Benchmark for OsN2 (Pnnm)

Bulk modulus
- calculated, DFT-PBEsol: 395.4 GPa
- calculated, PET-OMat-S (machine-learned potential): 353.1 GPa
- calculated, DFT-PBE: 359 GPa
- calculated, DFT-r2SCAN: 385 GPa
- calculated, DFT-HSE06: 407.6 GPa
- measured: 358 GPa (synchrotron XRD in diamond-anvil cell)